Calculated properties

- rhombohedral InGa₂AlSe₆ [R3], under biaxial strain of -1.6% in the (0001) plane: optB88-vdW (remark: doubtful) density of states within about 0.2 eV of the Fermi level 0.011 states/eV per atom
- rhombohedral PbSnSTe [R3m], P = 2 GPa: PET-OMAD-S (machine-learned potential) (remark: without LO-TO splitting) top optical phonon 174 cm-1
- InAlP2 [P-4m2], +0.8% biaxial strain in the (001) plane: GW (G₀W₀@PBE) calculated smallest direct gap 2.236 eV; vs expt.: Al0.5In0.5P (alloy, F-43m): smallest direct gap = 2.69 eV (film, 5 K)
- orthorhombic Ti₂CSi [Pmmn]: r²SCAN density 4.255 g/cm³, mean distance to the nearest neighbour 2.190 Å, lattice constant a 3.003 Å, lattice constant b 4.845 Å, lattice constant c 7.287 Å, mean distance from the Ti site to its 2 nearest neighbours 2.088 Å
- tetragonal CdZnO₂ [P4/mmm]: GGA-PBE (remark: doubtful) density of states within about 0.2 eV of the Fermi level 0.044 states/eV per atom
- rhombohedral ScGaZnO₄ [R3m], using the InGaZnO₄ cell parameters: CHGNet 0.3.0 (machine-learned potential) lowest optical phonon at the zone centre (negative if imaginary) 93.93 cm⁻¹
- monoclinic Y₂ScGaN₄ [P2/m]: GGA-PBE hole mass (harmonic mean over directions) 0.349 m_e
- orthorhombic ZrTi₃Si₂Ge₂ [Pmmm], P = 12 GPa: GGA-PBE volume 14.9 Å³/atom
- cubic CdZnAl₄O₈ [F-43m], P = 20 GPa: WC mean electron mass 0.37 m_e
- VHfZrNbO8 [I-4], at 4.5 GPa: GGA-PBEsol volume 10.4 Å³/atom
- hexagonal NiSi (nickel monosilicide) [P6₃/mmc], NiAs-type before relaxation: TPSS calculated band gap 0.00 eV; vs expt.: NiSi (Pnma): band gap = 0 eV (metallic, no gap)
- tetragonal CrTiN₂ [P4/mmm]: PW91 net moment 0.60 μB/atom
- NiAs-type titanium monosulphide, ε_[0001] = +0.8%, uniaxial: GGA-PBEsol mean transverse strain -0.266 %
- monoclinic AlCl₃ (aluminum trichloride) [C2/m], under biaxial strain of -2.4% in the (001) plane: PET-MAD-S 1.6+D3(BJ) (machine-learned potential) energy relative to the unstrained cell 9.046 meV/atom, mean in-plane stress, positive in tension -2.882 GPa
- orthorhombic Cu₂InGaSe₄ [Ama2]: GGA-PBE density 5.384 g/cm³, mean distance to the nearest neighbour 2.450 Å, lattice constant a 8.184 Å, lattice constant b 8.148 Å, lattice constant c 11.61 Å
- L12 Fe₃Ga, antiferromagnetic order between adjacent (111) planes: DFT-LDA (remark: doubtful: it includes the strain energy of another functional's geometry) energy relative to the ferromagnetic start 92.35 meV per Fe atom
- rock-salt GeC [Fm-3m]: GGA-PBEsol density 6.858 g/cm³, mean distance to the nearest neighbour 2.172 Å, lattice constant a 4.344 Å, mean distance from the Ge site to its 6 nearest neighbours 2.172 Å
- monoclinic CuCr₂S₄ (copper thiochromite) [C2/m]: SevenNet-0 (machine-learned potential) (remark: not the ground state) energy relative to the I41/amd structure 121.6 meV/atom
- tetragonal BaSrHf₂O₆ [P4/mmm], under biaxial strain of -0.8% in the (110) plane: GGA-PBEsol calculated smallest direct gap 3.825 eV
- TaNb2C3 [Immm]: PET-MAD-S 1.6 (machine-learned potential) energy of formation -0.71 eV/atom
- orthorhombic SnGe₂O₆ [C222], using the SnSi₂O₆ cell parameters: GGA-PBE mean electron mass 0.42 m_e
- orthorhombic Ca₂SrTi₃O₉ [Cmmm], P = 4 GPa: rigid-ion Morse (force field) volume 11.4 Å³/atom
- Mn3TeO6 [R-3], -2.25% biaxial strain in the (11-20) plane: r²SCAN (remark: not the ground state) largest spin moment on one atom 4.533 μB, energy relative to the unstrained cell 8.732 meV/atom, mean in-plane stress, positive in tension -5.048 GPa
- monoclinic Cu₃In₂AlO₆ [C2/m], under biaxial strain of +1% in the (001) plane: GGA-PBEsol lattice constant a 11.67 Å, lattice constant b 3.168 Å, lattice constant c 9.281 Å, density 6.004 g/cm³, mean distance to the nearest neighbour 1.900 Å, shortest distance from Al to its first shell of neighbours 1.903 Å
- tetragonal HfZr₃O₈ [P-4m2], under biaxial strain of +1.5% in the (001) plane: GGA-PBE strain normal to the (001) plane -0.562 %
- Heusler LiAg₂In, ε_[111] = +1%, uniaxial: r²SCAN lattice constant a 6.583 Å, density 7.859 g/cm³, mean distance to the nearest neighbour 2.841 Å, shortest distance from Li to its first shell of neighbours 2.839 Å, longest distance from Li to its first shell of neighbours 2.886 Å, mean transverse strain -0.223 %; vs expt.: unstrained LiAg2In (Fm-3m): a = 6.57 Å (diffraction)
- monoclinic Cd₂SSe [Pm]: GGA-PBE lattice constant a 6.987 Å, lattice constant b 4.287 Å, lattice constant c 14.87 Å, density 5.010 g/cm³, mean distance to the nearest neighbour 2.595 Å, β of the conventional cell 90.00 °
- trigonal Sn₄Ge₇Si [P3m1], under biaxial strain of -0.8% in the (0001) plane: r2SCAN+rVV10 density of states within about 0.4 eV of the Fermi level 0.109 states/eV per atom
- cubic Lu₂TiCoO₆ [Fm-3m]: GGA-PBEsol volume 10.6 Å³/atom
- quartz-type germanium oxide, P = 3 GPa: HSE06@PBE calculated band gap 5.36 eV; vs expt.: GeO2 (hexagonal, quartz type, P3121) at ambient pressure: band gap = 6.6 eV
- AlYO3 [P3m1]: HSEsol calculated smallest direct gap 4.897 eV
- SnO, sheet: PBE+D3 lowest optical phonon at the zone centre (negative if imaginary) 88.29 cm⁻¹